Simulation summary

According to DFT-PBE, a sheet of WSeTe (-1% biaxial strain in its plane) has a harmonic average of the effective mass of holes over crystal directions of 0.553 m_0, a strain energy per atom of 2.635 meV/atom and a mean normal membrane stress (tension positive) of -1.264 N/m.
According to DFT-PBEsol, HfVS4 (I-4m2, tetragonal) (at 5 GPa) has an atomic volume of 17.6 Å^3/atom.
At the PBE+D3(BJ) level, wurtzite GaN (P63mc) (+3% biaxial strain in the (11-20) plane, other dimensions held) shows a strain energy per atom of 25.41 meV/atom and a mean in-plane normal stress in the tension-positive convention of 11.55 GPa.
At the SevenNet-0 (machine-learned potential) level, La2ScFeO6 (P-6m2) (remark: not the ground state) shows a bulk modulus K of 138 GPa.
At the DFT-r2SCAN level, Sn5Ge4Si (Cm, monoclinic) (+3% uniaxial strain along [010]) shows a unit cell dimension a of 14.23 Å, a b lattice parameter of 4.435 Å, a length of lattice vector c of 10.49 Å, a ρ of 5.273 g/cm³, an average nearest-neighbor distance ⟨d_NN⟩ of 2.555 Å and a shortest Sn nearest-neighbour distance of 2.623 Å.
When Rb2TeCl6 (Fm-3m) is measured, the volume is 29.66 Å³/atom (diffraction). According to DFT-PBEsol, K2PtCl6-type rubidium hexachlorotellurate has an atomic volume of 29.6 Å^3/atom.
At the DFT-PBE level, LaAl2Ge2 (P-3m1, trigonal) shows a ρ_0λ along c of 68.80 10⁻¹⁶ Ω m².
At the SevenNet-0 (machine-learned potential) level, TiVGe2 (Pmm2, orthorhombic) (+1.5% shear strain between [001] and [010]) (remark: doubtful: it relaxed to a cell whose proportions differ from the given one's by over 8%) shows a strain energy per atom of 0.906 meV/atom and a stress in shear of 1.223 GPa.
According to DFT (LDA), a sheet of CdCl2 has an E_vac − E_VBM of 7.93 eV.
According to DFT-PBEsol, PbCNi3 (Pm-3m, cubic) has an atomic volume of 11.8 Å^3/atom.
According to PBE+D3(BJ), SnSSe (C2/m, monoclinic) (-2.25% uniaxial strain along [010], other dimensions held) has a strain energy per atom of 4.619 meV/atom and a tension-positive uniaxial stress of -2.762 GPa.
According to DFT-PBE, Hf2ZrNbO8 (Pmm2, orthorhombic) (remark: doubtful: it includes the strain energy of another functional's geometry) has an enthalpy of formation of -3.18 eV atom⁻¹.